Simulation summary

Q: What does PBEsol+DMFT at 600 K with a fixed double counting, paramagnetic give for Nb3CrFe2C in Fd-3m (double counting: fixed, bands: pbesol, kelvin: 600)?
A: The paramagnetic DMFT band gap is 0.0 eV, the DMFT mass enhancement 1/Z is 1.60, the DMFT-calculated electronic heat capacity coefficient per f.u. is 53.5 mJ/(mol K²), the largest screened local moment along one axis from paramagnetic DMFT is 0.72 μB and the maximum DMFT instantaneous local moment √⟨m_z²⟩ is 2.15 μB.

Task: estimate the r2SCAN result for Co2Hf2NbN5 in P21/m.
Answer: density 9.94 g/cc, energy relative to the most stable decomposition products 115 meV/atom and cohesive energy 6.30 eV per atom

Task: estimate the r2SCAN result for the (10-12) surface of YPtAl in P-6m2.
Answer: surface energy σ 1.30 J m-2

Task: estimate the r2SCAN result for NiGa in P213.
Answer: atomic volume 12.2 Å3/atom
As measured, NiGa (Pm-3m) has a volume of 12.02 Å³/atom (diffraction).